Calculated properties

MACE-MPA-0 (machine-learned potential) gives SnHfMg$_{4}$O$_{8}$ (space group C2/m) a volume per atom of 12.0 A^3/atom. DFT (PBE) predicts that Mg7CuO8 (space group P2/m) has a volume per atom of 9.6 A^3/atom. DFT (r2SCAN) predicts that ZrTaSi$_{2}$ (space group R-3m) (-2% (0001) biaxial strain) has a volume per atom of 17.9 A^3/atom. DFT (PBE) gives AgCu2Al (space group F-43m) (at 6 GPa) a volume per atom of 13.5 A^3/atom. DFT (PBEsol) gives ScCoO3 (space group Pnma) (at 3 GPa) a volume per atom of 9.0 A^3/atom. DFT (r2SCAN) gives In (space group Im-3m) (started as I4/mmm) a volume per atom of 26.3 A^3/atom. As measured, In (I4/mmm) has a volume of 26.02 Å³/atom (diffraction). DFT (PBEsol) gives Sn$_{2}$LaRbO$_{6}$ (space group P4/mmm) a volume per atom of 13.6 A^3/atom. DFT (LDA) predicts that Ga$_{3}$InSb$_{4}$ (space group R3m) has a volume per atom of 29.3 A^3/atom.